Calculated properties

r2SCAN+rVV10 predicts that Cu2Sb-type MnAlGe (at 10 GPa) has a computed band gap of 0.0 eV. When MnAlGe (P4/nmm) at ambient pressure is measured, the band gap is 0 eV (metallic, no gap).
HSE06 gives Mg4IrCu in #97 (at 2.5 GPa) a computed band gap of 0.0 eV.
mBEEF gives BaVNiSb2 in I-4m2 a computed band gap of 0.0 eV.
OFR2 predicts that SnSiO4 in Cmmm has a computed band gap of 2.2 eV.
SCAN predicts that ilmenite-type LiNbO3 has a computed band gap of 4.4 eV. Measurements on LiNbO3 (trigonal, R3c) find a band gap of 4.2 eV (single crystal).
HSE06 gives LiZrPdGa in #216 a computed band gap of 1.1 eV.
DSH predicts that cubic ZnSe has a computed band gap of 2.8 eV. In the lab, ZnSe (F-43m) shows a band gap of 2.8 eV (cubic).
HSE06 gives Hg3Zn3Se5Te in P3m1 a computed band gap of 0.6 eV.
LDA predicts that BaAu2Ga2 in I4/mmm has a computed band gap of 0.0 eV.
HSE06 gives MgCd2S2Se in Imm2 a computed band gap of 2.4 eV.
HISS+SOC predicts that CaAg2GeS4 in #23 has a computed band gap of 1.8 eV.
HSE06 gives Ni2MnCu in #15 (remark: not the ground state) a computed band gap of 0.0 eV.
TPSS gives ScZnIn2 in P4/mmm a computed band gap of 0.0 eV.
HSE12 gives TaNb2Cr2Mo in #65 a computed band gap of 0.0 eV.
N12 gives CuInSTe in I212121 (remark: doubtful: the gap is so narrow that the bands may be crossed or inverted) a computed band gap of 0.1 eV.
HSE06 gives Cd2BN2Cl in C2/c a computed band gap of 2.6 eV.